Within PBEsol, Pa9Sc [P4/nmm] is found to have a magnetic moment of 0.0 μB per atom.
tetragonal Tl₂Pd [I4/mcm] was studied in r²SCAN+rVV10, where its magnetic moment equals 0.0 μB per atom.
cubic GeSi₁₀N₁₂ [I4̄3m] was studied in r2SCAN, where its magnetic moment equals 0.0 μB per atom.
rhodium deposited at 0.5 monolayers per second on the (100) face of rhodium at 600 K was studied in PBE, where its energy barrier for adatom migration on a terrace equals 0.912 eV and its barrier for diffusion down a step equals 1.21 eV.
orthorhombic Sn₂Ac₂O₇ [Cmc2₁] was studied in r2SCAN, where its theoretical bandgap energy equals 2.5 eV.
The (0001) surface of Li2BaTh3Ge4 [R-3m] was studied in r2SCAN, where its surface energy equals 0.7 J/m2.
cubic Ga₄Ta [Im3̄m] was studied in r2SCAN, where its D_calc equals 7.03 g cm⁻³, its decomposition energy ΔEd (compound minus competing phases) equals 197 meV atom⁻¹, its cohesive energy Ec equals 3.83 eV per atom and its N(EF) equals 0.69 per eV per atom.
Within r²SCAN+rVV10, monoclinic ThOI₂ [C2/m] is found to have an enthalpy of formation of -2.5 eV per atom. Experiment gives ThOI2 (phase not stated) a formation enthalpy of -990.35 kJ/mol, or -2.5661 eV/atom (298 K).
trigonal Sn₆Ni₆Ta₅ [P31m] was studied in r2SCAN, where its D_calc equals 11.03 g cm⁻³, its decomposition energy ΔEd (compound minus competing phases) equals 113 meV atom⁻¹, its cohesive energy Ec equals 5.26 eV per atom and its N(EF) equals 0.25 per eV per atom.
Within HSE06, tetragonal Rb₂SbCl₆ [P4/mmm] is found to have a theoretical bandgap energy of 0.8 eV.
Within PBE, monoclinic Sn₂Nb₂Ta₃Te₂ [Cm] is found to have an average volume per atom of 21 Å³ per atom.
Within our DFT code (PBEsol), Si: silicon with 1 C, 2 O and 1 H added, and 1 Si removed, structure 47439b is found to have a ΔE vs. initial structure of 0.18 eV.
the (112̄0) alpha-Sc surface was studied in PBE, where its vacuum work function equals 3.1 eV. In the lab, Sc (P63/mmc) shows a work function of 3.5 eV.
Within r²SCAN+rVV10, orthorhombic SnPbS₂ [Pmc2₁] is found to have a D_calc of 6.42 g cm⁻³, a decomposition energy ΔEd (compound minus competing phases) of -2 meV atom⁻¹ and a cohesive energy Ec of 3.78 eV per atom. Measurements on SnPbS2 (teallite, Pnma) find a density of 6.36 g/cm³.
the (110) orthorhombic RhB surface [Cmcm] was studied in r2SCAN, where its vacuum work function equals 4.9 eV.
Within HSE06+D3, PbAsO3Cl [R-3] is found to have an average volume per atom of 16 Å³ per atom.
Within GW (G0W0@r²SCAN), Na2PtO2 [Immm] is found to have a theoretical bandgap energy of 3.6 eV.
Within VASP (HSE06 on PBE+U geometries), Sr incorporated in a layer of Ga₁₃In₂₃N₃₆ 700 nm thick with a dopant density of 1e17 per cm³ is found to have a defect level above the VBM of 0.7732 eV, a log₁₀ of the SRH-limited carrier lifetime of -9.57 s, an OCV of 0.773 V and a log10 of the current density in the dark of -8.30 A/cm².
SnTeO5 [C2221] was studied in r2SCAN, where its average volume per atom equals 12 Å³ per atom.
Ca4Co2Al4Si9 [P-3m1] was studied in r2SCAN, where its enthalpy of formation equals -0.4 eV per atom.
orthorhombic GdOCl [Pmmn] was studied in r²SCAN+rVV10, where its average volume per atom equals 22 Å³ per atom.
AlInP₂ grown cation-first on GaAs that is strained by +0% was studied in our DFT code (PBE) (remark: positive if it keeps its carrier in the second material), where its VBM offset equals 0.561 eV and its offset between the conduction band minima equals 0.652 eV.
tetragonal CaSO₄ [I4̄2m] was studied in r²SCAN, for its lowest face, where its E_surf equals 0.35 J/m2 and its ionisation potential (IP) of the facet equals 7.52 eV.
orthorhombic MgHF [Pmn2₁] was studied in r²SCAN+rVV10, where its enthalpy of formation equals -2.1 eV per atom.